First-principles data

Formula & Space group & System & Functional & Remark & Result & measured \\
\hline
cubic LiGa & Fd$\bar{3}$m, No. 227 & - & PET-MAD-S 1.6 (machine-learned potential) & - & volume 15 Å³/atom & volume 14.67 Å³/atom (diffraction) \\
L12 MnNi3 & Pm-3m & - & DFT (r2SCAN) & - & net moment 1.4 μB/atom & saturation moment per atom 1.1 μB (Cu3Au type, 0 K, ordered) \\
4H-SiC & - & started as P63mc (form 2) & WC & - & volume 10 Å³/atom & SiC (R3m): volume 10.33 Å³/atom (diffraction) \\
NiAs-type MoN & P63/mmc & +2.4% uniaxial strain along [0001], other dimensions held & DFT (PBE) & - & density of states within about 0.2 eV of the Fermi level 0.515 states/eV per atom; mean Fermi velocity 6.495 10⁵ m/s; energy relative to the unstrained cell 12.43 meV/atom; uniaxial stress, positive in tension 16.66 GPa & - \\
orthorhombic NbW$_2$TiSe$_8$ & Pmm2, No. 25 & - & rev-vdW-DF2 & - & volume 21 Å³/atom & - \\
cubic PbTiO$_3$ & - & - & DFT (PBEsol) & - & lowest optical phonon at the zone centre (negative if imaginary) -145.7 cm⁻¹ & - \\
orthorhombic ZrVMn & Imma, No. 74 & - & rSCAN & - & density of states within about 0.2 eV of the Fermi level 0.696 states/eV per atom & - \\
orthorhombic CaCo$_2$CO & Fmmm, No. 69 & - & DFT (PBE) & - & lattice constant a 7.703 Å; lattice constant b 8.651 Å; lattice constant c 8.756 Å; density 4.234 g/cm³; mean distance to the nearest neighbour 2.005 Å; shortest distance from Ca to its first shell of neighbours 2.990 Å & - \\
cubic Hf$_3$MoC$_4$ & Pm$\bar{3}$m, No. 221 & - & DFT (PBEsol) & - & bulk modulus 278 GPa & - \\
rhombohedral LiBiO$_2$ & R$\bar{3}$m, No. 166 & - & SevenNet-l3i5+D3(BJ) (machine-learned potential) & doubtful: the cell is unstable against strain in DFT & elastic constant C44 25.61 GPa & - \\
Ga5BN4P2 & P3m1 & - & r2SCAN+rVV10 & doubtful: it includes the strain energy of another functional's geometry & energy of formation -0.5 eV/atom & - \\
monoclinic CdSnGe$_2$O$_7$ & C2, No. 5 & -2.4% biaxial strain in the (001) plane & TASK & - & theoretical smallest direct gap 3.909 eV & - \\
orthorhombic Mg$_2$CdWTe$_6$ & Pmmn, No. 59 & - & DFT (PBE) & doubtful: it includes the strain energy of another functional's geometry & energy of formation -0.1 eV/atom & - \\
ZrS$_2$ & - & sheet & DFT (LDA) & - & electron affinity 5.5 eV & - \\
ZnCd2Se2Te & P3m1 & - & PET-OMAD-S (machine-learned potential) & - & lowest optical phonon at the zone centre (negative if imaginary) 29.44 cm⁻¹ & - \\
monoclinic NbPt$_2$Se$_6$ & C2/m, No. 12 & - & PBE+D3(BJ) & - & volume 21 Å³/atom & - \\
cubic Cs$_2$LiMnF$_6$ & Fm$\bar{3}$m, No. 225 & - & DFT (PBEsol) & - & volume 15 Å³/atom & - \\
orthorhombic ordered GaP$_{0.5}$As$_{0.5}$ & Ima2, No. 46 & - & DFT (PBEsol) & - & energy relative to the P-4m2 order 0.860 meV/atom & - \\
trigonal ordered Cd$_{0.5}$Zn$_{0.5}$S & P3m1, No. 156 & -4.5% biaxial strain in the (0001) plane & DFT (PBE) & - & strain normal to the (0001) plane 3.156 % & - \\
orthorhombic GaB$_2$N$_3$ & Imm2, No. 44 & - & DFT (PBEsol) & - & volume 7 Å³/atom & - \\
monoclinic BaHf$_2$O$_5$ & C2/m, No. 12 & +0.75% uniaxial strain along [010] & DFT (PBEsol) & - & longest distance from Hf to its first shell of neighbours 2.339 Å; mean transverse strain -0.260 % & - \\
NbP2 & I4/mmm & on the lattice of NbAs2 & MACE-MPA-0 (machine-learned potential) & - & elastic constant C44 42.61 GPa; Poisson's ratio (Hill average) 0.148; longitudinal speed of sound in a polycrystal 5.407 km/s; transverse speed of sound in a polycrystal 3.475 km/s; elastic Debye temperature 442.4 K & - \\
monoclinic In$_2$GaAl$_3$P$_6$ & Cm, No. 8 & - & DFT (PBE) & - & volume 23 Å³/atom & - \\
orthorhombic PbSiGe$_6$ & Amm2, No. 38 & -0.8% uniaxial strain along [010] & DFT (PBE) & - & longest distance from Si to its first shell of neighbours 2.524 Å; mean transverse strain 0.175 % & - \\